Computed values

compound  symmetry  experiment  functional  compression modulus [GPa]
CuBe₃AlO₅  P6₃mc, hexagonal  -  r2SCAN+U  207
Zr₂IrAl₃  R3̄m, rhombohedral  -  r2SCAN meta-GGA  155
MgZnAlO₂(BO₃)  P2/m, monoclinic  -  r2SCAN meta-GGA  189
InAlF4  C2/c  -  r2SCAN meta-GGA  46
Zn₂(NH₂)F₃  Cmcm, orthorhombic  -  r2SCAN meta-GGA  23
Ca4Ti3O10  Pbca  -  r2SCAN meta-GGA  165
Nb₂N₃  Pnma, orthorhombic  bulk modulus = 300 GPa (compression in a diamond anvil cell)  r2SCAN meta-GGA  327
Sr3LaAlNb4SiO14  P21  -  r2SCAN meta-GGA  128